When K2Te5 (C2/m) is calculated with r2SCAN, the cell volume per atom is 38.0 Å³/atom.
We ran rVV10 on KPN₂ (Fd-3m) and found that its cell volume per atom is 13.1 Å³/atom.
When In₂GaAsSb₂ (P-4m2) (P = 4 GPa) is calculated with HSE06, the cell volume per atom is 28.8 Å³/atom.
We ran r2SCAN on AgCNS (R3m) (+1.5% uniaxial strain along [1-100]) and found that its cell volume per atom is 22.8 Å³/atom. In experiments on unstrained AgCNS (C2/c), the volume is 17.71 Å³/atom (diffraction).
When LaPdNi₄ (Cmmm) is calculated with PBEsol, the cell volume per atom is 14.5 Å³/atom.
We ran PBEsol on PdSn₂ (I4/mcm) and found that its cell volume per atom is 20.6 Å³/atom. Measurements on PdSn2 (I41/acd) find a volume of 21.37 Å³/atom (diffraction).
We ran PBEsol on ordered MgSn₀.₅Si₀.₅N₂ (I-42m) (P = 8 GPa) and found that its cell volume per atom is 11.5 Å³/atom.
We ran PBEsol on Zr₂Hf₃Ir (R-3m) and found that its cell volume per atom is 20.6 Å³/atom.
We ran PET-MAD-S 1.6 (machine-learned potential) on Ga₃BNAs₃ (Amm2) and found that its cell volume per atom is 17.3 Å³/atom.
When ordered Hf₀.₅Zr₀.₅GeO₄ (Cm) (P = 10 GPa) is calculated with r2SCAN, the cell volume per atom is 11.7 Å³/atom.
When ilmenite lithium niobate is calculated with r2SCAN+D3(BJ)-ATM, the cell volume per atom is 11.0 Å³/atom. Experiment gives it a volume of 11.26 Å³/atom (diffraction).
When LaInF₆ (Fm-3m) (-1% (001) biaxial strain) is calculated with PET-MAD-S 1.6 (machine-learned potential), the cell volume per atom is 21.1 Å³/atom.
When Ta2O5 (Cmmm) is calculated with SevenNet-0 (machine-learned potential), the cell volume per atom is 14.1 Å³/atom. When Ta2O5 (Pmmm) is measured, the volume is 12.73 Å³/atom (diffraction).
We ran vdW-DF3-opt1 on ordered Ti₀.₂₅Hf₀.₇₅ (P4/mmm) and found that its cell volume per atom is 20.1 Å³/atom.
When CuPt-ordered GaP₀.₅As₀.₅ (+1% (0001) biaxial strain) is calculated with r2SCAN, the cell volume per atom is 21.8 Å³/atom.
We ran GAM on ordered InP₀.₅As₀.₅ (C2/m) and found that its cell volume per atom is 23.8 Å³/atom.
We ran PBEsol on YLu₃Zr₂P₆ (Amm2) (-1.5% (010) biaxial strain) and found that its cell volume per atom is 19.0 Å³/atom.
We ran HSE06+D3(BJ) on TaWS₃Te (P3m1) and found that its cell volume per atom is 18.9 Å³/atom.
When tetragonal yttrium disilicide (+1.5% (001) biaxial strain) is calculated with PBEsol, the cell volume per atom is 18.9 Å³/atom. As measured, unstrained YSi2 (P6/mmm) has a volume of 17.53 Å³/atom (diffraction).
We ran PBEsol on SrCr₂C₂ (I4/mmm) (-1% (001) biaxial strain) and found that its cell volume per atom is 13.6 Å³/atom.
We ran r2SCAN on AuInAt₄ (I-4) and found that its cell volume per atom is 44.9 Å³/atom.
We ran PET-OMat-S (machine-learned potential) on zircon-type gadolinium arsenate and found that its cell volume per atom is 14.1 Å³/atom.
When ordered Cd₀.₂₅Zn₀.₇₅Te (P-4m2) (-1.6% (001) biaxial strain) is calculated with PBEsol+U, the cell volume per atom is 28.8 Å³/atom.
When RbCdInBr₆ (P312) is calculated with B3PW91, the cell volume per atom is 38.5 Å³/atom.